Computed values

Formula & Space group & Case & Method & Remark & Result & measured \\
\hline
orthorhombic SnCdSeTe & Pmn2$_1$, #31 & - & LDA & doubtful: the gap is so narrow that the bands may be inverted & electron effective mass 0.21 mₑ & - \\
hexagonal GaAl$_2$N$_3$ & P6$_3$mc, #186 & +5.4% shear strain between [1-100] and [0001] & PBE+D4 & - & electron effective mass 0.25 mₑ & - \\
rock-salt CrN & Fm-3m & - & PET-OMat-S (machine-learned potential) & not the ground state & B$_0$ 201 GPa & bulk modulus 257 GPa (powder, 300 K, synchrotron X-ray diffraction in a large-volume press) \\
NbPtSi2 & Pmmm & - & PBEsol & - & D(E) averaged from about 0.2 eV below to about 0.2 eV above E$_F$ 0.570 states/eV per atom; average v$_F$ 4.938 10⁵ m/s & - \\
cubic CdF$_2$ & - & - & PBEsol & - & low-frequency dielectric constant 8.1 & static permittivity 8.33 (300 K, at 0.1-10 MHz) \\
monoclinic ordered Ge$_{0.5}$Si$_{0.5}$O$_2$ & P2, #3 & -1.5% uniaxial strain along [001] & r²SCAN & - & lowest Γ-point phonon frequency excluding acoustic modes (imaginary reported as negative) 65.61 cm^-1; average electronic part of the relative permittivity 2.651; direction-averaged n(0) 1.628 & - \\
cubic CaAu$_2$Cd & Fm-3m, #225 & - & PBEsol & - & V/N 20.3 Å^3/atom & - \\
rhombohedral MgZn$_5$O$_6$ & R3, #146 & -2% biaxial strain in the (0001) plane & PBEsol & - & V/N 11.6 Å^3/atom & - \\
monoclinic Hf$_3$WSi$_2$ & C2, #5 & - & PBE & - & calculated density 12.26 g cm⁻³; average nearest-neighbour interatomic distance 2.647 Å; unit cell dimension a 8.235 Å; lattice parameter b 6.353 Å; c-axis length 8.203 Å; conventional-cell β 101.9 ° & - \\
orthorhombic HfMoSi & Pnma, #62 & - & PBEsol & - & D(E) averaged from about 0.4 eV below to about 0.4 eV above E$_F$ 0.438 states/eV per atom & - \\
trigonal MgZn$_2$O$_3$ & P-3m1, #164 & +1.5% biaxial strain in the (0001) plane & PBEsol & - & V/N 9.8 Å^3/atom & - \\
ZrMo3Fe3Ge6 & Cmm2 & - & revTPSS & not the ground state & magnetic moment per atom 0.56 μB/atom & - \\
cubic perovskite SrZrO$_3$ & - & - & rev-vdW-DF2 & without LO-TO splitting & maximum zone-center phonon frequency (no LO-TO splitting) 539 cm^-1 & - \\
cubic FeO$_2$ & Fd-3m, #227 & - & PBE & - & D(E) averaged from about 0.4 eV below to about 0.4 eV above E$_F$ 0.691 states/eV per atom; near-E$_F$ spin polarization -99.52 %; highest spin magnetic moment among all atomic sites 1.802 Bohr magnetons & - \\
monoclinic SnGeSb$_4$Te$_8$ & C2/m, #12 & -2.4% biaxial strain in the (100) plane, other dimensions held & PBE & doubtful & strain energy 11.76 meV per atom & - \\
orthorhombic SiO$_2$ & Fddd, #70 & -0.5% biaxial strain in the (001) plane & PBEsol & - & unit cell dimension a 4.715 Å; lattice parameter b 9.436 Å; c-axis length 14.89 Å; calculated density 2.410 g cm⁻³; average nearest-neighbour interatomic distance 1.615 Å; min. Si–1NN distance 1.609 Å & unstrained SiO2 (amorphous, fused quartz glass): density 2.2 g/cm³ (293 K) \\